## Cu2CdSnTe3Se (Cm)
Meep, on r2SCAN+rVV10 with the gap of HSE06 results
wire-grid extinction ratio at 365 nm: 18.4 dB
wire-grid transmittance at 365 nm: 71 %

## CuZr (Cm, monoclinic)
DFT (r2SCAN) results
remark: the magnetic order is undecided
largest atomic moment: 0.06 μB
magnetisation: 0.03 T
size of the spin polarisation at Fermi level: 11 %

## beta-Li2SO4 (P21/c)
r2SCAN+rVV10 results
bulk modulus: 41 GPa
experimental value: Li2SO4 (fcc, Fm-3m): bulk modulus 19.7 GPa (single crystal, 920 K, from elastic constants, Brillouin scattering)

## kesterite SnZnAg$_2$Te$_4$, temperature: 900, bands: hse06, doping: 19
Boltzmann transport with scattering in proportion to the density of states (r2SCAN's bands fitted to HSE06's, with spin-orbit coupling) results
Seebeck coefficient with 10¹⁹ electrons per cm³ at 900 K, with scattering in proportion to the density of states: -154 μV/K
Seebeck coefficient with 10¹⁹ holes per cm³ at 900 K, with scattering in proportion to the density of states: 291 μV/K

## Sr3GaN3 (P63/m)
DFT (r2SCAN) results
remark: without LO-TO splitting
highest zone-center phonon frequency: 593 cm⁻¹

## Ni$_2$Hf$_2$Si$_3$ (Cmcm, orthorhombic)
DFT (r2SCAN) results
net magnetic moment: 0.00 μB per atom

## InI2 (Pnna)
hybrid DFT (HSE06) results
calculated least direct gap: 2.83 eV
density: 4.33 g/cm³
energy above competing phases: 7 meV/atom
experimental value: density 4.71 g/cm³ (298 K)

## RhTaP (Pnma, orthorhombic)
DFT (r2SCAN) results
width of the hyperbolic range of photon energy: 0.00 eV
chroma C*: 3
lightness L*: 77
redness a*: 1
yellowness b*: 2
least plasma energy over polarisations: 3.07 eV

## MoLuO$_4$ (P$\bar{1}$, triclinic), ($\bar{1}$11) facet
DFT (r2SCAN) results
surface energy: 1.02 J/m²

## K3V3O8 (P-3m1)
r2SCAN+DMFT at 600 K with no U on the anions, paramagnetic, at long wavelengths results
long-wave refractive index by DMFT: 2.16

## 1T-ZrTe2 (P-3m1)
r2SCAN, intrinsic part, bands filled at 300 K results
spin Hall conductivity in r2SCAN: -26 ħ/e S/cm
spin Hall conductivity in r2SCAN with the spin along its own flow: 23 ħ/e S/cm

## Al$_2$InP$_3$ (Cc, monoclinic)
r2SCAN+rVV10 results
bulk modulus: 84 GPa

## ZnBaSb$_2$ (Pnma, orthorhombic), (401) facet
DFT (r2SCAN) results
surface energy: 0.44 J/m²

## Ti$_3$La$_4$O$_{12}$ (R$\bar{3}$, rhombohedral)
DFT (r2SCAN) results
calculated band gap: 3.44 eV
experimental value: band gap 3.95 eV (powder, diffuse reflectance onset)

## Nb5Ge (Cmmm), (100) surface
DFT (r2SCAN) results
surface energy: 2.18 J/m²

## AgCN (R3m)
r2SCAN+D3 results
strongest Raman line above 50 cm⁻¹: 2217 cm⁻¹
scattering efficiency of the strongest Raman line above 50 cm⁻¹: 829.2 10⁻⁹ per cm and steradian
scattering efficiency of all the Raman lines above 50 cm⁻¹, longitudinal ones aside: 1089.2 10⁻⁹ per cm and steradian
share of the strongest Raman line in the spectrum's area: 76 %
highest vibration at Γ, without the longitudinal shift: 2217 cm⁻¹
experimental value: highest zone-centre phonon 2164 cm⁻¹ (powder, infrared spectroscopy)

## SnMnF$_6$ (R$\bar{3}$, rhombohedral)
DFT (r2SCAN) results
free path beyond which half of the heat is carried at 300 K by the Boltzmann equation in r2SCAN: 10.8 nm
share of the heat-carrying phonons' scattering that is by four-phonon collisions at 300 K by the Boltzmann equation in r2SCAN: 20.0 %

## SnZrGe (Cmcm, orthorhombic)
DFT (r2SCAN) results
density: 7.46 g/cm³
energy above competing phases: 155 meV/atom
cohesive energy: 4.70 eV/atom
states at Fermi level: 0.30 per eV per atom

## Ta$_2$Zr$_3$C$_5$ (R$\bar{3}$m, rhombohedral)
DFT (r2SCAN) results
net magnetic moment: 0.00 μB per atom

## Zn$_7$Mo (Fm$\bar{3}$m, cubic)
DFT (r2SCAN) results
resistivity at 300 K of a square wire 8 nm wide in r2SCAN, with any correction for spin-orbit coupling: 41.4 μΩ cm
Drude lifetime of the electrons at 300 K in r2SCAN, with any correction for spin-orbit coupling: 14.5 fs
phonon-limited resistivity at 77 K by Ziman's formula: 2.81 μΩ cm
plasma energy in r2SCAN, with any correction for spin-orbit coupling: 4.42 eV
rise of the phonon-limited resistivity with temperature at 300 K in r2SCAN, with any correction for spin-orbit coupling: 0.359 % per K
ratio of the highest to the lowest resistivity by direction in r2SCAN, with any correction for spin-orbit coupling: 1.00

## TaMgNdCaO$_6$ (Pc, monoclinic), temperature: 300
DFT (r2SCAN) results
lattice thermal conductivity along c at 300 K by the Boltzmann equation in r2SCAN: 3.81 W/(m K)

## Zr$_2$GeTe (P6$_3$/mmc, hexagonal), (10$\bar{1}$1) facet
r2SCAN+rVV10 results
surface energy: 1.46 J/m²

## Ga$_5$GeAs$_3$Te (P1, triclinic)
r2SCAN+rVV10 results
lattice thermal conductivity in its best direction at 300 K by the Boltzmann equation in r2SCAN: 16.49 W/(m K)

## Na2MgTe2 (Ibam)
Boltzmann equation in r2SCAN+rVV10 results
mean width of the phonons, as a share of their frequency, at 300 K by the Boltzmann equation in r2SCAN: 12.05 %